DFT results

Task: estimate the r2SCAN result for InZr2SiN5 in P63/mmc.
Answer: volume 12 A^3/atom

Q: What does r2SCAN give for Ti4Fe2Pd3Sn4 in P42/nmc?
A: The volume is 18 A^3/atom.

Q: What does r2SCAN+rVV10 give for Mg2Sc2Te5 in P-3m1?
A: The volume is 32 A^3/atom.

Task: estimate the r2SCAN+rVV10 result for Ru3Te5 in R-3m.
Answer: volume 23 A^3/atom

Task: estimate the r2SCAN result for Y3Ni6N in Pmn21.
Answer: volume 15 A^3/atom

Q: What does r2SCANh give for Na3CrF5 in Cm?
A: The volume is 13 A^3/atom.

Task: estimate the r2SCAN+U result for lutetium cobalt oxide (LuCoO3) in P63cm.
Answer: volume 12 A^3/atom
When LuCoO3 (Pnma) is measured, the volume is 10.01 Å³/atom (diffraction).

Q: What does r2SCAN+rVV10 give for Ag2S2O5 in Cm?
A: The volume is 15 A^3/atom.

Task: estimate the r2SCAN+rVV10 result for TiPt3Sb5 in P63/mmc.
Answer: volume 22 A^3/atom

Q: What does r2SCAN+rVV10 give for ZnZrTe3 in Pm?
A: The volume is 30 A^3/atom.

Task: estimate the r2SCAN result for MgThN2 in R-3m.
Answer: volume 15 A^3/atom

Q: What does r2SCAN+rVV10 give for RuSbTe4 in P2/m (spin-restricted)?
A: The volume is 28 A^3/atom.

Q: What does r2SCAN give for TiMnGe in P-62m?
A: The volume is 15 A^3/atom.

Task: estimate the r2SCAN result for Ba3Sb2P4 in P21/c.
Answer: volume 31 A^3/atom

Q: What does r2SCAN give for BaCr2SnS5 in P-1?
A: The volume is 24 A^3/atom.

Task: estimate the r2SCAN result for TiMo6Se6S2 in R-3.
Answer: volume 19 A^3/atom

Q: What does r2SCAN give for ZrSi2N4 in P21/c?
A: The volume is 11 A^3/atom.

Task: estimate the r2SCAN result for BaMgMoO5 in P-1.
Answer: volume 16 A^3/atom

Q: What does r2SCAN give for BaAgZnO3 in P21/c?
A: The volume is 16 A^3/atom.

Q: What does optB86b-vdW give for SiSe in Pnma?
A: The volume is 21 A^3/atom.

Q: What does r2SCAN give for YAl(BO3)2 in R-3?
A: The volume is 10 A^3/atom.

Q: What does r2SCAN give for VCr3Al2 in P-3m1?
A: The volume is 14 A^3/atom.

Q: What does r2SCAN+U give for Ba3Mo2O8 in C2?
A: The volume is 17 A^3/atom.

Task: estimate the r2SCAN result for Sr4SnO5 in P21/c.
Answer: volume 18 A^3/atom